DFT results

In the lab, ZnGeP2 (I-42d) shows a band gap of 2.0 eV (single crystal, absorption edge and electroreflectance). When chalcopyrite-type zinc germanium phosphide is calculated with HSEsol+SOC, the computed band gap is 1.80 eV.

In experiments on unstrained ZnAl2Se4 (I-4), the volume is 23.58 Å³/atom (diffraction). When zinc aluminum selenide (I-42m, tetragonal) (+1% biaxial strain in the (110) plane) is calculated with HISS, the volume is 24.2 Å³ per atom.

We ran PET-OMat-S (machine-learned potential) on Rb<sub>2</sub>TlI<sub>3</sub> (Immm, orthorhombic) (+1.5% biaxial strain in the (001) plane) and found that its energy relative to the unstrained cell is 1.209 meV/atom and its mean in-plane stress, positive in tension is 0.252 GPa.

When BaSr2CaS4 (Cmmm) is calculated with DFT (LDA) (remark: doubtful), the electron effective mass is 0.40 electron masses.

When MnFeNi<sub>10</sub> (C2/m, monoclinic) is calculated with hybrid DFT (HSE06), the density of states within about 0.4 eV of the Fermi level is 0.221 states/eV per atom, the spin polarisation near the Fermi level is 3.78 % and the largest spin moment on one atom is 4.010 μB.

In the lab, unstrained PbO2 (P42/mnm) shows a volume of 13.88 Å³/atom (diffraction). When β-lead dioxide (+1% biaxial strain in the (110) plane) is calculated with r2SCAN+SOC, the volume is 14.3 Å³ per atom.

We ran DFT (r2SCAN) on La<sub>2</sub>RuAg (P2<sub>1</sub>/m, monoclinic) and found that its volume is 26.5 Å³ per atom.

When V<sub>3</sub>Ta<sub>2</sub>WC<sub>6</sub> (P4mm, tetragonal) is calculated with DFT (PBEsol), the volume is 9.9 Å³ per atom.

When LiZn<sub>2</sub>GaS<sub>4</sub> (I-42m, tetragonal) (at 5 GPa) is calculated with SOGGA, the mean electronic relative permittivity is 5.631, the long-wavelength refractive index (mean over directions) is 2.373 and the birefringence (extraordinary less ordinary index) is 0.025.

We ran DFT (PBEsol) on InGa<sub>2</sub>PBi<sub>2</sub> (P3m1, trigonal) and found that its bulk modulus is 45 GPa.

When LaRhP (I41md) (-0.8% uniaxial strain along [110]) is calculated with HISS+SOC, the volume is 20.2 Å³ per atom.

When Lu<sub>3</sub>NbO<sub>7</sub> (Cmcm, orthorhombic) is calculated with DFT (PBEsol), the lowest optical phonon at the zone centre (negative if imaginary) is -94.29 cm⁻¹, the mean electronic relative permittivity is 5.173 and the long-wavelength refractive index (mean over directions) is 2.275.